Simulation summary

1. GeWO5 in #107, cell parameters taken from SnWO5: DFT (PBE) mean distance to the nearest neighbour 1.910 Å, mean distance from the Ge site to its 5 nearest neighbours 1.949 Å
2. Ta5NbV2C8 in #10, +0.5% uniaxial deformation along [100]: DFT (r2SCAN) longest distance from Nb to its first shell of neighbours 2.219 Å, mean transverse strain -0.107 %
3. tetragonal PbTiO3 in #99: DFT (PBEsol) (remark: doubtful) lattice constant c 4.258 Å; vs experiment: a = 3.904, c = 4.15 Å (tetragonal perovskite, 298 K)
4. BaReO3 in #186, cell parameters taken from SrReO3: DFT (PBEsol) mean distance to the nearest neighbour 2.162 Å, mean distance from the Ba site to its 3 nearest neighbours 2.799 Å
5. Hf3Ge3N8 in #146: DFT (PBE) electron effective mass 0.32 electron masses
6. La2YLuO6 in Pm: PBE0 computed smallest direct gap 6.498 eV
7. Al4Te2SeS in #156: PET-OMat-S+D3(BJ) (machine-learned potential) volume 26.6 Å³ per atom
8. BaTlSiH in #156: DFT (PBEsol) (remark: without LO-TO splitting) highest zone-center phonon 753 cm⁻¹
9. KH2PO3S in #8, (100)-plane biaxial strain: +2%: DFT (PBE) volume 15.6 Å³ per atom; vs experiment: unstrained KH2PO3S (Cm): volume 14.40 Å³/atom (293 K, diffraction)
10. InGa2N3 in #8, -3% [010] uniaxial strain, lateral dimensions fixed: PW91 electron effective mass 0.08 electron masses
11. In5PSb4 in #160: PBE+D3(BJ) (remark: doubtful) density of states within about 0.2 eV of the Fermi level 0.047 states/eV per atom
12. RuNi2Cd in #225: vdW-DF volume 14.4 Å³ per atom
13. NbMo in #65: DFT (r2SCAN) density of states within about 0.2 eV of the Fermi level 0.653 states/eV per atom
14. SnGeO4 in #14, (001)-plane biaxial strain: +1.6%: DFT (PBEsol) energy relative to the unstrained cell 6.581 meV/atom, mean in-plane stress, positive in tension 6.515 GPa
15. BaPb2Zr3O9 in #38, +2% uniaxial deformation along [100]: DFT (PBEsol) volume 14.7 Å³ per atom
16. SrZnO2 in #156, pressurized to 0.5 GPa: HSE06@PBE computed smallest direct gap 2.781 eV; vs experiment: SrZnO2 (Pnma): band gap 3.95 eV (nanostructure, optical absorption edge)
17. Pb11Bi in #25, +0.8% uniaxial deformation along [001]: optB88-vdW (remark: doubtful: the k-mesh, or the interpolation on it, may be too coarse) energy relative to the unstrained cell 0.370 meV/atom, uniaxial stress, positive in tension 0.361 GPa
18. In5GaNAs5 in #8, +0.75% uniaxial deformation along [001]: DFT (PBEsol) lattice constant a 15.25 Å, lattice constant b 4.127 Å, lattice constant c 9.811 Å, density 5.767 g/cm³, mean distance to the nearest neighbour 2.421 Å, shortest distance from N to its first shell of neighbours 1.984 Å
19. ZrPtS4, two-dimensional (2D) nanosheet, -1% in-plane uniaxial strain perpendicular to the shortest lattice vector: SevenNet-0 (machine-learned potential) (remark: without LO-TO splitting) highest zone-center phonon 317 cm⁻¹
20. CoZnVGe2 in Pmma: DFT (PBE) lattice constant a 5.249 Å, lattice constant b 3.946 Å, lattice constant c 7.034 Å
21. InAlSb2 in #160: PBE+D3 shear modulus (Hill average) 24.54 GPa, Young's modulus (Hill average) 62.43 GPa, elastic constant C11 82.69 GPa, elastic constant C12 29.34 GPa, elastic constant C13 24.38 GPa
22. Si3GeO8 in #47: DFT (PBEsol) electron effective mass 0.42 electron masses
23. Ta3Mo3Co7 in #160: DFT (LDA) density of states within about 0.4 eV of the Fermi level 1.091 states/eV per atom
24. melilite-type Ba2MnGe2O7: PBE+U formation energy -2.63 eV per atom